First-principles data

Crystal	Space group	System	experiment	Theory	Remark	Result
Y2SiGe	#38	-	-	HSEsol	-	average volume per atom 21.5 Å³ per atom
BaSrN2Cl	#2	-	-	PET-OMAD-S (machine-learned potential)	-	average volume per atom 20.9 Å³ per atom
Hg2Te2Se3S	#8	-	-	LDA	doubtful: it includes the strain energy of another functional's geometry	formation energy -0.09 eV per atom
Sn2SSe	#31	-	-	rVV10	-	ω_max(Γ) of the simulation cell 241.9 cm^-1
CoPtAl2	#26	-	-	GGA-PBEsol	-	formation energy -0.62 eV per atom
wurtzite mercury sulfide	#186	-	HgS (F-43m): volume 25.05 Å³/atom (diffraction)	rev-vdW-DF2	-	average volume per atom 26.4 Å³ per atom
Ag2CdSnS4	#121	-	-	GGA-PBEsol	-	lowest zone-center optical phonon frequency (negative if imaginary) 36.15 cm^-1; lattice thermal conductivity at 300 K, averaged over x, y and z 1.259 W/(m·K); phonon thermal conductivity perpendicular to the c-axis at 300 K 1.357 W/(m·K); c-axis phonon thermal conductivity κ_ph at T = 300 K 1.062 W/(m·K); Tr(κ_L)/3 at 300 K with zero isotopic mass variance 1.265 W/(m·K)
Hf2NbGa	#123	-	-	r²SCAN	-	300 K lattice-scattering resistivity in the basal plane 32.67 micro-ohm cm; phonon contribution to the c-axis resistivity at 300 K 102.5 micro-ohm cm; electron-phonon coupling constant λ 0.853; electronic MFP λ_e (T = 300 K) 2.408 nm
AgAuSn8	C222	-	-	LDA	-	formation energy -0.04 eV per atom
Ag2HgGeS4	#121	(001) in-plane biaxial strain of -2%	-	DSH	-	calculated bandgap energy 1.70 eV
Hg2MgZn3S6	Cm	+6.75% shear strain between [001] and [010]	-	GGA-PBEsol	-	lowest zone-center optical phonon frequency (negative if imaginary) 20.84 cm^-1
Mg2LaZnP3	#194	-	-	HSE06	-	electron effective mass m* 0.43 m_0
Mg2SeI2	P-3m1	-	-	rev-vdW-DF2	-	calculated bandgap energy 2.40 eV
GdIr2Si2	#139	+2% biaxial strain in (001), no Poisson relaxation	-	MGGAC	-	mean density of states in a window of roughly ±0.4 eV centred on E_F 0.299 states/eV per atom; maximum spin magnetic moment on a single atom 6.886 Bohr magnetons
InGaPAs	#17	-	-	PET-OMAD-S (machine-learned potential)	without LO-TO splitting	top zone-centre optical mode 317 cm^-1
CuCdGaS3	#8	-	-	LDA	-	average volume per atom 19.9 Å³ per atom